Simulation summary

When Pt2OS in P-4m2, #115 is calculated with hybrid DFT (HSE06), the theoretical direct gap Eg^dir is 1.45 eV, the theoretical fundamental gap including spin–orbit effects is 1.10 eV, the crystallographic density Dx is 11.83 g cm⁻³ and the energy relative to the most stable decomposition products is 79 meV/atom.
When MgZrN2 in I41/amd, #141 is calculated with DFT (PBEsol), the theoretical direct gap Eg^dir is 0.50 eV and the theoretical fundamental gap including spin–orbit effects is 0.47 eV.
When Cs4NbAsS3 in P1, #1 is calculated with HSE06+D3, the theoretical direct gap Eg^dir is 2.57 eV, the theoretical fundamental gap including spin–orbit effects is 2.46 eV, the crystallographic density Dx is 4.22 g cm⁻³ and the energy relative to the most stable decomposition products is 61 meV/atom.
We ran hybrid DFT (HSE06) on Ag2CdSiTe3Se in Cm, #8 and found that its theoretical direct gap Eg^dir is 1.14 eV.
When thallium(I) orthovanadate (Tl3VO4) in P63, #173 is calculated with hybrid DFT (HSE06), the theoretical direct gap Eg^dir is 3.85 eV and the theoretical fundamental gap including spin–orbit effects is 3.29 eV.
We ran PBE0 on NaAcN2H2 in C2/m, #12 and found that its theoretical direct gap Eg^dir is 3.77 eV, its crystallographic density Dx is 5.72 g cm⁻³ and its energy relative to the most stable decomposition products is -25 meV/atom.
We ran HSE06+D3 on CsNa2Sb in Pmmn, #59 and found that its theoretical direct gap Eg^dir is 1.29 eV, its theoretical fundamental gap including spin–orbit effects is 1.17 eV, its crystallographic density Dx is 3.62 g cm⁻³ and its energy relative to the most stable decomposition products is 27 meV/atom.
We ran hybrid DFT (HSE06) on BaZnS2 in Pnma, #62 and found that its theoretical direct gap Eg^dir is 2.87 eV and its theoretical fundamental gap including spin–orbit effects is 2.86 eV.
We ran r2SCANh on TiWO5 in Pnma, #62 and found that its theoretical direct gap Eg^dir is 3.60 eV, its crystallographic density Dx is 4.45 g cm⁻³ and its energy relative to the most stable decomposition products is 48 meV/atom.
When MgB2C2 in Pbcn, #60 is calculated with hybrid DFT (HSE06), the theoretical direct gap Eg^dir is 1.80 eV.
We ran HSE06+D3 on RhSbS3 in Pnma, #62 and found that its theoretical direct gap Eg^dir is 1.58 eV, its theoretical fundamental gap including spin–orbit effects is 1.11 eV, its crystallographic density Dx is 5.77 g cm⁻³ and its energy relative to the most stable decomposition products is -5 meV/atom.
When Ba2SrAs2 in P21/c, #14 is calculated with hybrid DFT (HSE06), the theoretical direct gap Eg^dir is 1.48 eV.
When ordered Mg0.75Zn0.25Te in I-42m, #121 is calculated with hybrid DFT (HSE06), the theoretical direct gap Eg^dir is 2.92 eV, the theoretical fundamental gap including spin–orbit effects is 2.63 eV, the crystallographic density Dx is 4.13 g cm⁻³ and the energy relative to the most stable decomposition products is 10 meV/atom.
When SrSiN2 in C2/c, #15 is calculated with hybrid DFT (HSE06), the theoretical direct gap Eg^dir is 3.62 eV and the theoretical fundamental gap including spin–orbit effects is 3.62 eV. In experiments on SrSiN2 (P21/c), the band gap is 4.2 eV (powder, diffuse reflectance).
When CaGeN2 in Pca21, #29 is calculated with hybrid DFT (HSE06), the theoretical direct gap Eg^dir is 3.89 eV, the theoretical fundamental gap including spin–orbit effects is 3.88 eV, the crystallographic density Dx is 4.33 g cm⁻³ and the energy relative to the most stable decomposition products is -137 meV/atom.
We ran hybrid DFT (HSE06) on Li2TbYTe4 in Cm (remark: 4f levels left out) and found that its theoretical direct gap Eg^dir is 1.46 eV and its theoretical fundamental gap including spin–orbit effects is 1.00 eV.
We ran hybrid DFT (HSE06) on IrAl in P213, #198 and found that its theoretical direct gap Eg^dir is 0.40 eV and its theoretical fundamental gap including spin–orbit effects is 0.00 eV.
When Cs7Zn12InSe16 in P1, #1 is calculated with hybrid DFT (HSE06), the theoretical direct gap Eg^dir is 2.68 eV and the theoretical fundamental gap including spin–orbit effects is 2.48 eV.
When zinc tetrafluoroberyllate (ZnBeF4) in I41/amd, #141 is calculated with hybrid DFT (HSE06), the theoretical direct gap Eg^dir is 8.32 eV.
We ran hybrid DFT (HSE06) on NaMgSnPS in P63mc, #186 and found that its theoretical direct gap Eg^dir is 2.16 eV.
When ZnGa2SnAs4 in I-42m, #121 is calculated with DFT (r2SCAN), the theoretical direct gap Eg^dir is 0.58 eV.
When boron trioxide (B2O3) in Ia-3, #206 is calculated with hybrid DFT (HSE06), the theoretical direct gap Eg^dir is 7.46 eV.
We ran DFT (r2SCAN) on CoIr2Te3I3 in P42/mmc, #131 and found that its theoretical direct gap Eg^dir is 0.49 eV.
When KAlTaO3F3 in I212121, #24 is calculated with hybrid DFT (HSE06), the theoretical direct gap Eg^dir is 6.14 eV.
When zinc-blende aluminum antimonide is calculated with hybrid DFT (HSE06), the theoretical direct gap Eg^dir is 2.31 eV and the theoretical fundamental gap including spin–orbit effects is 1.54 eV. Measurements on AlSb (F-43m) find a smallest direct gap of 2.3 eV (zincblende, 0 K, at zone centre) and a band gap of 1.6 eV (sphalerite, 298 K).
When CuBe2BS4 in Pmn21, #31 is calculated with hybrid DFT (HSE06), the theoretical direct gap Eg^dir is 3.86 eV.
When dicalcium silicate (Ca2SiO4) in R-3, #148 is calculated with hybrid DFT (HSE06), the theoretical direct gap Eg^dir is 5.79 eV.
When NaOH·H2O in Pbca, #61 is calculated with hybrid DFT (HSE06), the theoretical direct gap Eg^dir is 6.28 eV.
When Ba3IrO6 in P21/c, #14 is calculated with hybrid DFT (HSE06), the theoretical direct gap Eg^dir is 2.06 eV.
When Sr2Ga2O5 in P21/c is calculated with hybrid DFT (HSE06), the theoretical direct gap Eg^dir is 4.53 eV and the theoretical fundamental gap including spin–orbit effects is 4.52 eV.
When chalcopyrite CdSiAs2 in I-42d is calculated with hybrid DFT (HSE06), the theoretical direct gap Eg^dir is 1.51 eV and the theoretical fundamental gap including spin–orbit effects is 1.47 eV. When CdSiAs2 (I-42d) is measured, the band gap is 1.55 eV and the band gap is 1.52 eV.
We ran hybrid DFT (HSE06) on AgBe2Au3O8 in P21/m, #11 and found that its theoretical direct gap Eg^dir is 2.32 eV and its theoretical fundamental gap including spin–orbit effects is 2.19 eV.